Formula	Space group	Theory	Result	expt.
Pt	Fm-3m	PET-OMat-S (machine-learned potential)	GH 46.08 GPa; Hill Young's modulus EH 130.2 GPa; elastic tensor component C11 277.2 GPa; elastic tensor component C12 237.2 GPa; elastic tensor component C44 79.71 GPa; Poisson's ratio (Voigt–Reuss–Hill average) 0.413	shear modulus 63 GPa, Young's modulus 170 GPa (fcc, 293 K), C11 358 GPa (extrapolated to 0 K), C12 250 GPa (single crystal), C44 76.5 GPa (fcc), Poisson's ratio 0.38 (fcc)
NaZnH3	Pm-3m	SCAN	near-Fermi-level density of states (DOS, window half-width ≈ 0.4 eV) 0.052 states/eV per atom	-